Computed values

compound	symmetry	theory	calculated band gap Eg [eV]	experimental value
silver chromium diselenide	P63/mmc	HSE06	1.25	AgCrSe2 (ordered layered phase, R3m): band gap 0.5 eV (single crystal, optical conductivity from reflectivity)